formula	symmetry	case	method	remark	result	observed
beta′-MgAg	-	at 8 GPa	GGA-PBEsol	-	volume 16.2 Å3/atom	MgAg (Pm-3m) at ambient pressure: volume = 18.16 Å³/atom (diffraction)
cubic perovskite LaMnO3	-	-	GGA-PBE	doubtful: it includes the strain energy of another functional's geometry	E_f -2.60 eV/atom	LaMnO3 (Pnma): formation enthalpy = -2.954 eV/atom (298.15 K, experimental standard enthalpy)
Ba2TiSnO6	P4/mmm, tetragonal	-2.25% biaxial strain in the (001) plane, other dimensions held	PET-OMat-S (machine-learned potential)	-	energy difference ΔE with respect to the unstrained lattice 16.73 meV atom⁻¹; mean in-plane stress σ∥ (positive = tensile) -9.149 GPa	-
Na2MnCl4	Pbam, orthorhombic	spins alternating (010) planes	r²SCAN	doubtful: it includes the strain energy of another functional's geometry	energy relative to the FM-initialized state -0.62 meV per Mn atom	-
WTe2	-	atomically thin sheet	RPBE	-	CBM depth below vacuum 3.33 eV	-
PbBrI	F-43m	at 4 GPa	PET-OMAD-S (machine-learned potential)	-	volume 32.4 Å3/atom	-
W3NbGeSi7	Imm2, orthorhombic	-	r²SCAN	-	D(E) averaged from about 0.4 eV below to about 0.4 eV above EF 0.225 states/eV per atom	-
In2PAs	R3m	-	GFN1-xTB (tight binding)	without LO-TO splitting	highest phonon wavenumber at q = 0 (without LO–TO splitting) 326 cm⁻¹	-
Ti3VO8	Cmmm, orthorhombic	+2.4% biaxial strain in the (100) plane, other dimensions held	GGA-PBEsol	doubtful: the average over energy may be far from the value at the Fermi level itself, and can even change the other way	D(E) averaged from about 0.4 eV below to about 0.4 eV above EF 0.292 states/eV per atom; spin polarization around the Fermi energy 86.33 %	-
Ta2NbP3	P-6, hexagonal	-	GGA-PBEsol	-	D(E) averaged from about 0.2 eV below to about 0.2 eV above EF 0.396 states/eV per atom	-
ordered TiSi0.5Ge0.5	P-6m2, hexagonal	-	LDA	doubtful	D(E) averaged from about 0.2 eV below to about 0.2 eV above EF 0.491 states/eV per atom	-
Sc2SnSiO7	Cm, monoclinic	-	SevenNet-l3i5 (machine-learned potential)	-	bulk modulus B0 118 GPa	-